Computed values

Within PET-MAD-S 1.6 (machine-learned potential), Ba1 Be2 N2 (space group I4/mcm) is found to have a volume of 13.4 A^3/atom.
Within GGA-PBEsol, Al3 Au3 S5 Se1 (space group Cm) is found to have a volume of 19.6 A^3/atom.
MnGa3 (space group P42/mnm) was studied in MACE-MPA-0 (machine-learned potential), where its volume equals 16.7 A^3/atom.
Within MACE-MPA-0 (machine-learned potential), Hf1 Mo1 Si4 (space group P4/mmm) is found to have a volume of 14.4 A^3/atom.
Ba1 In4 Ir1 Rh2 (space group R-3m) was studied in r²SCAN, where its volume equals 22.6 A^3/atom.
Within rVV10, Ge4 S2 Se1 Te1 (space group Pm) is found to have a volume of 24.9 A^3/atom.
Within GGA-PBEsol, La2CrFeB8 (space group Amm2) is found to have a volume of 10.5 A^3/atom.
Ag2 Hg1 S4 Si1 (space group I-42m) was studied in r²SCAN, where its volume equals 22.4 A^3/atom.
N4 Nb1 Ta2 Zr1 (space group P4mm) was studied in GGA-PBEsol, where its volume equals 10.8 A^3/atom.
Sc6 Se1 Te1 (space group Amm2) was studied in r²SCAN, where its volume equals 22.5 A^3/atom.
Within MACE-MPA-0 (machine-learned potential), Ca4 Eu2 Pb5 Sn3 (space group C2) is found to have a volume of 32.8 A^3/atom.
Co1 Mg4 (space group Pm-3m) was studied in r²SCAN, where its volume equals 21.8 A^3/atom.
Within r2SCAN+rVV10, As1 Bi1 S3 (space group Pnma) (remark: doubtful: it relaxed to a cell whose proportions differ from the given one's by over 8%) is found to have a volume of 23.5 A^3/atom.
Al6 Ni5 Pt1 (space group Cmmm) was studied in PET-OMat-S (machine-learned potential), where its volume equals 12.5 A^3/atom.
Cu1 In1 Se4 Sn1 (space group I-4) was studied in GGA-PBEsol, where its volume equals 25.7 A^3/atom.
Within r²SCAN, Lu1 Sc1 Se4 Tl2 (space group P2/m) is found to have a volume of 27.1 A^3/atom.
Within GFN1-xTB (tight binding), Ga1 In3 N4 (space group I-42m) is found to have a volume of 16.1 A^3/atom.
Co2 Mo1 Ni1 (space group I-4m2) was studied in EAM (force field), where its volume equals 12.2 A^3/atom.
Sn1 Te4 W1 (space group P1) was studied in r2SCAN+rVV10, where its volume equals 28.8 A^3/atom.
Within PET-MAD-S 1.6 (machine-learned potential), SrAgCu (space group I-4m2) is found to have a volume of 24.5 A^3/atom.
Ga1 Pt1 Ti1 (space group P63/mmc) was studied in PET-MAD-S 1.6 (machine-learned potential), where its volume equals 15.2 A^3/atom.
As2 S1 Se2 (space group C2/m) was studied in r2SCAN+D3(BJ), where its volume equals 22.0 A^3/atom.
BaAg2Ge2 (space group I4/mmm) was studied in PET-OMat-S (machine-learned potential), where its volume equals 23.7 A^3/atom. When it is measured, the volume is 22.42 Å³/atom (diffraction).
Within r²SCAN, Cd1 S2 Sn1 (space group P63mc) is found to have a volume of 26.7 A^3/atom.